Simulation summary

Q: What does PBEsol give for the (010) surface plane of demicheleite-(I) (bismuth thioiodide) (6.2 Å film)?
A: The electron affinity is 4.1 eV.
Experimentally, BiSI (Pnma) has an electron affinity of 4.3 eV (film, nanostructure, UPS ionisation energy minus optical gap).

Task: estimate the PBE+D3(BJ) result for a (100)-oriented GaAlN₂ surface in Pmn2₁ (9.4 Å film).
Answer: electron affinity 3.4 eV

Q: What does revPBE give for a (100)-oriented Ga₂AlNP₂ surface in Imm2 (7.3 Å film)?
A: The electron affinity is 4.5 eV.

Task: estimate the PBE0@PBE result for a thin (001)-oriented layer of ZnP₂ (zinc diphosphide) (about 14 Å thick).
Answer: electron affinity 3.0 eV

Task: estimate the PBEsol result for a (100)-oriented MgCdZnO₃ surface in Imm2 (5.0 Å film).
Answer: electron affinity 4.3 eV

Q: What does LDA give for a 2D slab of GeSb₂Se₂Te₂ in R3m (1 layer) (remark: doubtful)?
A: The electron affinity is 5.1 eV.

Task: estimate the SCAN result for a (001) film of AgCl (about 11 Å thick, with Cu for the outermost Ag).
Answer: electron affinity 4.6 eV

Task: estimate the r2SCAN result for a 2D slab of Cu₂WS₄ (copper tungsten sulfide).
Answer: electron affinity 4.1 eV